crystal & space group & method & result & measured \\
\hline
monoclinic MgPd₃Al₆ & P2₁/m & DFT (r2SCAN) & real part of the dielectric function at 633 nm -1.8; imaginary part of the dielectric function at 633 nm 23 & - \\
orthorhombic In₂(O₂)F₆ & Fmmm & r2SCAN+rVV10 & Js 0.14 T & - \\
monoclinic Hg₃SiTe₂F₆ & C2/m & hybrid DFT (HSE06) & computed bandgap energy 3.06 eV & - \\
rhombohedral La₆TeO₁₂ & R3̄ & DFT (r2SCAN) & mean La Bader volume 19.0 Å^3; mean Te Bader volume 9.1 Å^3; mean O Bader volume 15.3 Å^3 & - \\
Sr3Fe2O5Cl2 & I4/mmm & hybrid DFT (HSE06) & computed bandgap energy 3.66 eV & optical gap = 2.2 eV (from a Tauc plot that assumes a direct gap, at room temperature, by spectroscopic ellipsometry, on a single crystal) \\
KLiFe2Br8 & P-3 & r2SCAN+U+rVV10 & antiferromagnetic-to-paramagnetic transition temperature 3.7 K; mean-field transition temperature TMF 13 K; θCW -37 K & - \\
monoclinic Am(OH)₂Cl & P2₁/m & DFT (r2SCAN) & volume 12.5 Å3/atom & - \\
tetragonal Fr₂PuO₅ & P4/mmm & r2SCAN+rVV10 shifted to the HSE06 gap & RI (long-wavelength limit) 1.92; electronic contribution to the dielectric constant 3.67; 589 nm refractive index 2.04; long-wavelength birefringence 0.047; 589 nm birefringence 0.126; direct absorption edge (α = 1 μm⁻¹) 2.28 eV & - \\
Pu2Br3F2 & C2/m & r2SCAN+U & Js 0.69 T & - \\
tetragonal Ba₂RhPd₃In₄ & P4̄m2 & DFT (r2SCAN) & lightness (L*) 82; CIELAB a* -1; b* 10; metric chroma C*ab 10 & - \\
triclinic C₁₀H₁₈N₈NiO₂ & P1̄ & r2SCAN+rVV10 & magnitude of e²qQ/h at the O site 13.1 MHz; highest zero-field quadrupole resonance frequency of the O nuclei 3.66 MHz & - \\
ZrPtZn2 & Cmcm & DFT (r2SCAN) & width of the photon-energy range with hyperbolic dispersion 0.00 eV; mean imaginary dielectric constant ε₂ due to interband transitions at wavelengths of 800 to 2500 nm 40 & - \\
tetragonal Ti₅AuGa₄ & P4/mmm & DFT (r2SCAN) & nearest-neighbour Ti–Ga distance 2.78 Å; smallest gold–gold separation d_min 2.82 Å & - \\
tetragonal Sc₄FeIr₃ & I4/mmm & DFT (r2SCAN) & ρλ figure of merit along the worst transport axis 27.0 ×10⁻¹⁶ Ω m² & - \\
Zr2TaAl & P4/mmm & DFT (r2SCAN) & λ_dip (reflectance) 580 nm; reflectance at the local minimum of the reflection spectrum 49 % & - \\
rhombohedral Mg₄Au₂Sn & R3̄m & DFT (r2SCAN) & mean Mg Bader volume 7.0 Å^3; mean Au Bader volume 42.0 Å^3; mean Sn Bader volume 34.0 Å^3 & - \\